Task: estimate the r2SCAN+rVV10 result for AuPtMg2 (No. 225).
Answer: magnetic moment 0.0 μB per atom

Task: estimate the r²SCAN result for Ca2AsS (No. 166).
Answer: magnetic moment 0.0 μB per atom

Q: What does r²SCAN give for TaHfN2 (No. 57)?
A: The magnetic moment is 0.0 μB per atom.

Task: estimate the r²SCAN result for Ta2Ni4Al (R-3m).
Answer: magnetic moment 0.0 μB per atom

Task: estimate the r²SCAN result for TiZr (No. 38).
Answer: magnetic moment 0.0 μB per atom

Task: estimate the r²SCAN result for CaSr3O4 (No. 221).
Answer: magnetic moment 0.0 μB per atom

Q: What does r2SCAN+rVV10 give for Bi2Pb12Se15 (No. 87)?
A: The magnetic moment is 0.0 μB per atom.

Q: What does PBEsol give for BeCu (No. 129)?
A: The magnetic moment is 0.0 μB per atom.

Q: What does r²SCAN give for CaAl2S3 (C2/m)?
A: The magnetic moment is 0.0 μB per atom.

Q: What does r²SCAN give for Mg2HgCdZn2As4 (I41cd)?
A: The magnetic moment is 0.0 μB per atom.

Task: estimate the r²SCAN result for Al2NiMn (No. 51) (remark: the magnetic order is undecided).
Answer: magnetic moment 0.0 μB per atom
Experimentally, Ni0.5Mn0.5Al (alloy, Pm-3m) has a saturation moment per atom of 0.385 μB (4 K, vibrating sample magnetometry).

Task: estimate the r²SCAN result for V4Th3O16 (No. 4).
Answer: magnetic moment 0.0 μB per atom

Task: estimate the r2SCAN+U result for Sr2NbVO6 (I4/m).
Answer: magnetic moment 0.0 μB per atom

Q: What does r2SCAN+rVV10 give for BaCu (P63/mmc)?
A: The magnetic moment is 0.0 μB per atom.

Q: What does r²SCAN give for ZnKH3 (No. 62)?
A: The magnetic moment is 0.0 μB per atom.

Q: What does r²SCAN give for AlHfSi (No. 63)?
A: The magnetic moment is 0.0 μB per atom.

Task: estimate the HSE06+D3 result for Sb2OSeS (No. 2).
Answer: magnetic moment 0.0 μB per atom

Task: estimate the r²SCAN result for V4Ta2O9 (No. 165).
Answer: magnetic moment 0.0 μB per atom

Task: estimate the r²SCAN result for Mo3C2 (No. 12).
Answer: magnetic moment 0.0 μB per atom

Q: What does r²SCAN give for CaSb2O4 (No. 12)?
A: The magnetic moment is 0.0 μB per atom.

Task: estimate the PBEsol result for Sc3NbN4 (Pm-3m).
Answer: magnetic moment 0.0 μB per atom

Task: estimate the r²SCAN result for GaCo2Ge2 (No. 164).
Answer: magnetic moment 0.0 μB per atom

Q: What does r²SCAN give for Nb4O3N (Pm-3m)?
A: The magnetic moment is 0.0 μB per atom.

Task: estimate the r2SCAN+rVV10 result for In2BrCl2 (No. 123).
Answer: magnetic moment 0.0 μB per atom